Simulation summary

Crystal, Space group, System, experimental value, Theory, Average volume per atom [Å^3/atom]
CdTiCSe, Pmm2, -, -, LDA, 18.8
ZrC, P63/mmc, -, "ZrC (Fm-3m): volume 12.98 Å³/atom (298 K, diffraction)", TPSS, 13.0
Mo2NiAg, Pmm2, -, -, MACE-MPA-0 (machine-learned potential), 15.0
cubic CsPbF3, Pm-3m, -, volume 21.77 Å³/atom (diffraction), SevenNet-l3i5 (machine-learned potential), 23.5
anatase TiO2, I41/amd, -, "volume 11.37 Å³/atom (298 K, diffraction)", PET-MAD-S 1.6 (machine-learned potential), 11.3
HfSnO4, P21/c, -, -, SevenNet-0 (machine-learned potential), 12.7
AgCu2Sn, P3m1, -, -, PBEsol, 16.3
Al2NP, P3m1, -, -, PET-MAD-S 1.6 (machine-learned potential), 14.9
ordered Hf0.5Zr0.5N, P-6m2, -, -, PET-OMAD-S (machine-learned potential), 11.5
PtPdGe2, Pmc21, -, -, LDA, 15.8
ordered Hf0.5Zr0.5WN2, P-3m1, 2 + 2 superlattice, -, PBE, 11.1
rocksalt CaTe, -, -, volume 31.93 Å³/atom (diffraction), PBE+rVV10L, 32.1